First-principles data

Hg₇ZnSe₃Te₅ in R3m, +2.25% isotropic strain within the (0001) plane by Stillinger-Weber (force field) => mean atomic volume 31.6 A^3/atom
Zn5Se2Te3 in R3m by DFT-PBE => mean atomic volume 27.4 A^3/atom
CeLaTe6, sheet by DFT-HSE06 => calculated band gap E_g 0.00 eV
ZnGeN₂ in Pmc2₁ by DFT-PBEsol => configurational energy (Pna21 ordering taken as zero) 22.32 meV atom⁻¹
NaCl-type LaS by DFT-PBEsol => mean atomic volume 24.4 A^3/atom; vs expt.: volume = 25.08 Å³/atom (diffraction)
InAl3N4 in Cm by DFT-r2SCAN => hole conductivity effective mass (directional harmonic mean) 0.694 m₀
InScO₃ in P6₃/mmc, lattice fixed to that of InGaO₃ by DFT-PBEsol => calculated band gap E_g 2.92 eV
TiNbCSi in R3m by SevenNet-l3i5 (machine-learned potential) => G_VRH 68.80 GPa, Young's modulus (Voigt–Reuss–Hill average) 180.1 GPa, stiffness matrix element C11 238.4 GPa, stiffness matrix element C12 89.19 GPa, stiffness matrix element C13 127.7 GPa, stiffness matrix element C33 257.6 GPa
CrO2 in P42nm by CHGNet 0.3.0 (machine-learned potential) (remark: not the ground state) => mean atomic volume 10.1 A^3/atom; vs expt.: CrO2 (P42/mnm): volume = 9.50 Å³/atom (diffraction)
Li₆SiWSe₈ in P-42m by DFT-r2SCAN (remark: doubtful: it includes the strain energy of another functional's geometry) => E_form -0.94 eV/atom
Ni2GeSi in Pmc21, -1% biaxial strain in the (100) plane by RPBE => DOS within ~0.2 eV of E_F 0.290 states/eV per atom
HfSi2N4 in I-42d by DFT-PBE (remark: doubtful) => E_form -1.06 eV/atom
CdNi₃O₄ in P1 by PBE+U => largest atomic spin magnetic moment 1.760 μB
GaAlN2 in C2 by HSE06@PBE => calculated band gap E_g 3.43 eV
Pb₄C₃Ge in P3m1 by DFT (LDA) => DOS within ~0.2 eV of E_F 0.295 states/eV per atom
PbSe, two-dimensional crystal, uniaxial strain ε_yy = +1%, y in-plane and ⊥ shortest lattice vector by GFN1-xTB (tight binding) => lowest optical-branch frequency at the BZ center (negative for an imaginary mode) 41.95 cm^-1
ThCu₂Sn₂ in P4/nmm, +2% isotropic strain within the (001) plane by PET-OMat-S (machine-learned potential) => strain energy 4.280 meV atom⁻¹, average in-plane normal stress (+ tensile, − compressive) 1.641 GPa
monoclinic HfO₂ in P2₁/c by DFT-PBE => hole conductivity effective mass (directional harmonic mean) 2.390 m₀
SrSi2 in P4132 by DFT-PBEsol => lattice parameter along the a axis 6.496 Å, crystallographic density D_x 3.484 g/cm³, average nearest-neighbor distance 2.664 Å; vs expt.: a = 6.535 Å (diffraction), density = 3.35 g/cm³ (cubic)
ilmenite-type ZnSiO₃ by rigid-ion Morse (force field) => bulk modulus 199 GPa; vs expt.: bulk modulus = 216 GPa (ilmenite, static compression XRD)
FeN in P6₃/mmc by DFT (LDA) => net magnetic moment μ 0.84 μB/atom
AuCuO2 in R-3m by DFT-r2SCAN => E_form 0.01 eV/atom
ZnSiN₂ in P3m1 by PBE+D2 => mean atomic volume 10.6 A^3/atom
KSrZrNbO₆ in F-43m by optB88-vdW (remark: doubtful) => hole conductivity effective mass (directional harmonic mean) 1.396 m₀
cubic In₂Ge₂O₇, -1% isotropic strain within the (001) plane by PET-OMat-S (machine-learned potential) => strain energy 2.732 meV atom⁻¹, average in-plane normal stress (+ tensile, − compressive) -4.069 GPa
cubic BaZrO3 in Pm-3m by DFT-PBE => mean atomic volume 15.1 A^3/atom; vs expt.: volume = 14.73 Å³/atom (diffraction)
PbSnO2Se in P4/mmm by PET-OMat-S (machine-learned potential) => G_VRH 45.57 GPa, Young's modulus (Voigt–Reuss–Hill average) 116.0 GPa, stiffness matrix element C11 195.7 GPa, stiffness matrix element C12 93.84 GPa, stiffness matrix element C13 29.03 GPa, stiffness matrix element C33 118.7 GPa
NaAg in Fd-3m, on the lattice of NaIn by PW91 => DOS within ~0.2 eV of E_F 0.337 states/eV per atom, ⟨v_F⟩ 8.370 10⁵ m/s
Ba₃Ti₂SnO₉ in Cmmm by DFT-PBE (remark: doubtful) => hole conductivity effective mass (directional harmonic mean) 1.214 m₀
ordered Sn₀.₁₂₅Si₀.₈₇₅ in Pm by HSE06@PBE => calculated band gap E_g 0.70 eV
β-Sn₃N₄, [11-20] axis strained uniaxially by +0.75% by DFT-PBE => c-axis length 3.469 Å, crystallographic density D_x 5.685 g/cm³, average nearest-neighbor distance 2.053 Å, shortest center-to-vertex distance in the N coordination polyhedron 2.050 Å, largest N–ligand distance in the first coordination shell 2.080 Å, mean lateral strain ε_lat -0.279 %; vs expt.: unstrained Sn3N4 (γ, spinel, Fd-3m): density = 7.42 g/cm³
Fe₄N in Pm-3m, [001] axis strained uniaxially by -0.5% by LDA (VWN) => net magnetic moment μ 1.44 μB/atom; vs expt.: unstrained Fe4N (Pm-3m): saturation moment per atom = 1.77 μB